Calculated properties

## Ag2Bi2O2SSe (space group P4mm)
SevenNet-0+D3(BJ) (machine-learned potential) results
remark: without LO-TO splitting
top zone-centre optical mode: 434 cm-1

## AgInTe2 (space group I-42d), at 0.5 GPa
HISS results
calculated energy band gap: 1.41 eV
experimental value: AgInTe2 (I-42d) at ambient pressure: band gap 1.0 eV (approximate)

## Al4AsS3 (space group I4/mmm), +3.6% uniaxial strain along [001]
r²SCAN+rVV10 results
calculated energy band gap: 0.00 eV

## trigonal CdTiSeO₆ (space group P312)
DFT (PBEsol) results
remark: doubtful
reciprocal of the direction-averaged inverse hole effective mass: 2.008 m0

## monoclinic InAl₃GaPAs₄ (space group Cm)
PBEsol0 results
calculated energy band gap: 2.53 eV

## monoclinic CaPbHfZrO₆ (space group Cm)
r²SCAN+rVV10 results
m_e*: 0.55 m0

## rhombohedral sodium vanadium chloride NaVCl₆ (space group R3̄)
PET-OMAD-S (machine-learned potential) results
modulus of rigidity (Hill average): 3.26 GPa
Young's modulus (Voigt–Reuss–Hill average): 8.40 GPa
c11: 6.73 GPa
c12: 2.81 GPa
c13: 6.67 GPa
c33: 30.57 GPa

## tetragonal aluminum tin selenide AlSnSe₂ (space group I4/mcm)
MACE-MPA-0 (machine-learned potential) results
average volume per atom: 26.5 Å³ per atom

## rhombohedral Fe-Ni compound Fe₅Ni₃ (space group R32)
PET-OMat-S (machine-learned potential) results
remark: without LO-TO splitting
top zone-centre optical mode: 357 cm-1

## Ag2CdGeS2Se2 (space group Fmm2)
PET-OMAD-S (machine-learned potential) results
frequency of the lowest Γ-point optical mode (negative values denote imaginary frequencies): 30.25 cm-1
lattice thermal conductivity at 300 K, averaged over x, y and z: 0.619 W/(m·K)
average lattice thermal conductivity of the isotopically pure crystal at 300 K: 0.622 W/(m·K)

## orthorhombic Mo-Rh-Al compound Mo₂RhAl (space group Pmmm)
DFT (r2SCAN) results
frequency of the lowest Γ-point optical mode (negative values denote imaginary frequencies): 91.78 cm-1

## monoclinic gallium aluminum phosphide Ga₂Al₃P₅ (space group C2), on the lattice of Ga2Al3As5
BEEF-vdW results
calculated minimum direct energy gap: 1.494 eV

## Li2GaBS4 (space group I-4)
DFT (r2SCAN) results
reciprocal of the direction-averaged inverse hole effective mass: 0.579 m0

## tetragonal InAl₃P₂As₂ (space group P4̄m2), -1% uniaxial strain along [110]
DFT (PBEsol) results
energy relative to the unstrained structure: 0.503 meV per atom
applied uniaxial stress (σ > 0 for tension): -0.690 GPa

## tetragonal SrZnSi₂N₄ (space group I4̄), on the lattice of CaZnSi2N4
DFT (LDA) results
calculated energy band gap: 2.21 eV

## trigonal yttrium scandium aluminum nitride YScAlN₃ (space group P3m1), +1.6% uniaxial strain along [1-100]
DFT (r2SCAN) results
frequency of the lowest Γ-point optical mode (negative values denote imaginary frequencies): 139.6 cm-1
lattice thermal conductivity at 300 K, averaged over x, y and z: 5.296 W/(m·K)
phonon thermal conductivity perpendicular to the c-axis at 300 K: 5.401 W/(m·K)
c-axis phonon thermal conductivity κ_ph at T = 300 K: 5.087 W/(m·K)
average lattice thermal conductivity of the isotopically pure crystal at 300 K: 5.297 W/(m·K)

## BaSrNCl (space group R3m)
DD-PBE0 results
calculated energy band gap: 2.86 eV

## chalcopyrite lithium gallium diselenide
SevenNet-l3i5+D3(BJ) (machine-learned potential) results
modulus of rigidity (Hill average): 15.26 GPa
Young's modulus (Voigt–Reuss–Hill average): 40.44 GPa
c11: 51.47 GPa
c12: 29.39 GPa
c13: 33.80 GPa
c33: 50.98 GPa

## tetragonal copper zinc lead telluride Cu₂ZnPbTe₄ (space group I4̄2m)
DFT (r2SCAN) results
average volume per atom: 29.5 Å³ per atom

## orthorhombic yttrium rhodium carbide YRhC₂ (space group Amm2), -2% uniaxial strain along [010]
DFT (r2SCAN) results
average volume per atom: 13.3 Å³ per atom

## monoclinic C₂HgN₂S₂ (space group P2₁/c)
r²SCAN+D3(BJ) results
calculated energy band gap: 2.68 eV

## orthorhombic cadmium bismuth phosphide CdBiP (space group I2₁2₁2₁)
DFT (r2SCAN) results
DOS within ~0.2 eV of E_F: 0.021 states/eV per atom

## α-elemental tin (space group Fd3̄m), -2.4% biaxial strain in the (001) plane
TM results
average volume per atom: 33.7 Å³ per atom
experimental value: unstrained Sn (Fd-3m): volume 34.19 Å³/atom (diffraction)

## tetragonal Be₂ZnSe₂Te (space group I4̄m2)
r²SCAN+SOC results
calculated minimum direct energy gap: 2.515 eV

## rhombohedral Ta-Mo compound TaMo₆ (space group R3̄m)
DFT (PBEsol) results
average volume per atom: 15.6 Å³ per atom

## monoclinic Sc-Hf-Ti-Ir compound Sc₄HfTiIr₆ (space group C2/m), +0.5% biaxial strain in the (100) plane
DFT (r2SCAN) results
average volume per atom: 16.6 Å³ per atom

## Nb3Ru (space group Fm-3m)
MACE-MPA-0 (machine-learned potential) results
average volume per atom: 16.9 Å³ per atom

## AgHSe (space group Aem2), +3% biaxial strain in the (100) plane
r²SCAN+rVV10 results
energy relative to the unstrained structure: 2.895 meV per atom
mean in-plane stress (negative in compression): 0.703 GPa

## cubic La-Tl compound La₇Tl (space group Fm3̄m)
hybrid DFT (HSE06) results
remark: doubtful: it includes the strain energy of another functional's geometry
E_form: -0.09 eV atom⁻¹

## hexagonal cesium lithium telluride CsLiTe (space group P6̄m2)
hybrid DFT (HSE06) results
calculated energy band gap: 2.70 eV

## trigonal scandium gold sulfide ScAuS₂ (space group P3m1)
DFT (r2SCAN) results
ρ: 6.150 g/cm³
mean nearest-neighbor separation: 2.453 Å
cell parameter a: 3.781 Å
c lattice constant: 6.675 Å
mean Au-site bond distance (CN = 4): 2.596 Å

## monoclinic cobalt thallium silicide CoTlSi (space group P2₁/m)
DFT (PBEsol) results
B_0: 100 GPa